With GGA-PBEsol, we obtain for orthorhombic MoAg [Cmmm] (remark: without LO-TO splitting) a highest Γ-point phonon frequency of 211 1/cm.
Calculations on tetragonal AlGaP₂ [P-4m2] ([110] axis strained uniaxially by -1.5%) with GGA-PBEsol (remark: without LO-TO splitting) yield a highest Γ-point phonon frequency of 436 1/cm.
With GGA-PBE, we obtain for rhombohedral AlCu [R-3m] (remark: without LO-TO splitting) a highest Γ-point phonon frequency of 294 1/cm.
Calculations on a 2D sheet of InS with GGA-PBEsol (remark: without LO-TO splitting) yield a highest Γ-point phonon frequency of 292 1/cm.
With GGA-PBEsol, we obtain for Ba2TiSnO6 [Fm-3m] (remark: without LO-TO splitting) a highest Γ-point phonon frequency of 746 1/cm.
Calculations on TaHfC2 [P4/mmm] (on the lattice of TaNbC2) with PET-OMat-S (machine-learned potential) (remark: without LO-TO splitting) yield a highest Γ-point phonon frequency of 654 1/cm.
With PET-MAD-S 1.6 (machine-learned potential), we obtain for a 2D sheet of SbCl₃ (remark: without LO-TO splitting) a highest Γ-point phonon frequency of 270 1/cm.
Calculations on rhombohedral NiZnSe₂ [R-3m] (biaxially strained by -2.4% in the (0001) plane) with GGA-PBEsol (remark: without LO-TO splitting) yield a highest Γ-point phonon frequency of 231 1/cm.
With rigid-ion Morse (force field), we obtain for tetragonal MnCr₂O₄ [I4₁md] (remark: doubtful; without LO-TO splitting) a highest Γ-point phonon frequency of 827 1/cm.
With PET-OMat-S (machine-learned potential), we obtain for monoclinic RuNi₃GeSi₃ [Pm] (remark: without LO-TO splitting) a highest Γ-point phonon frequency of 419 1/cm.
With Tersoff (force field), we obtain for trigonal SiGe [P3m1] (remark: without LO-TO splitting) a highest Γ-point phonon frequency of 506 1/cm. Measurements on Si0.5Ge0.5 (diamond-type random alloy, Fd-3m) find a highest zone-centre phonon of 490 cm⁻¹ (film, 300 K, Raman scattering).
With MACE-MPA-0 (machine-learned potential), we obtain for cubic RhAl₂ [Fm-3m] (remark: without LO-TO splitting) a highest Γ-point phonon frequency of 298 1/cm.
Calculations on tetragonal RbCs₄F₃Br₂ [P4/mmm] with PET-MAD-S 1.6+D3(BJ) (machine-learned potential) (remark: without LO-TO splitting) yield a highest Γ-point phonon frequency of 210 1/cm.
With PET-MAD-S 1.6+D3(BJ) (machine-learned potential), we obtain for rhombohedral PbSnP₂ [R3m] (biaxially strained by +3% in the (0001) plane) (remark: without LO-TO splitting) a highest Γ-point phonon frequency of 365 1/cm.
With MACE-MPA-0+D3(BJ) (machine-learned potential), we obtain for hexagonal HgZnS₂ [P6₃mc] ([11-20] axis strained uniaxially by +2.4%) (remark: without LO-TO splitting) a highest Γ-point phonon frequency of 324 1/cm.
With GGA-PBE, we obtain for cubic RbPbI₃ (remark: without LO-TO splitting) a highest Γ-point phonon frequency of 61 1/cm.